Computed values

[PET-OMat-S (machine-learned potential)] Ag1 Al1 Ge1 Se4 in I4̄: average volume per atom = 26 Å³/atom
[r2SCAN] niobium digermanide in I4/mmm (remark: without LO-TO splitting): highest optical phonon frequency at Γ = 215 cm^-1
[SevenNet-0+D3(BJ) (machine-learned potential)] O7 Sc2 Ti2 in C2/m: average volume per atom = 13 Å³/atom
[PET-OMat-S (machine-learned potential)] Al1 Pd3 Zn2 in Cmmm (remark: without LO-TO splitting): highest optical phonon frequency at Γ = 288 cm^-1
[PBEsol] LaSc2Ga2 in I4/mmm: E_f = -0.5 eV per atom
[SOGGA11] C1 Ge1 O6 Sn1 in P312: lowest zone-center optical phonon frequency (negative if imaginary) = -471.8 cm^-1
[SevenNet-l3i5 (machine-learned potential)] famatinite Cu₃SbS₄, under uniaxial strain of +2% in the [100] direction (remark: without LO-TO splitting): highest optical phonon frequency at Γ = 304 cm^-1 [measured: Cu3SbS4 (I-42m): highest zone-centre phonon = 340 cm⁻¹ (nanostructure, micro-Raman)]
[r2SCAN] Si1 W1 Zr1 in Ima2: average volume per atom = 17 Å³/atom
[r2SCAN] ordered Mg₀.₅Cd₀.₅Se in R3m, under uniaxial strain of -1.2% in the [0001] direction: average volume per atom = 27 Å³/atom
[HSE06] iron(II) oxide in P4₂/mmc (remark: not the ground state; doubtful: it relaxed to a cell whose proportions differ from the given one's by over 8%): calculated VBM–CBM gap = 1.3 eV
[PBEsol] In3 La2 Sn1 in Cm: incompressibility = 60 GPa
[HSE06] Pd1 Si1 Ta1 in P6̄2m (remark: doubtful: it includes the strain energy of another functional's geometry): E_f = -0.7 eV per atom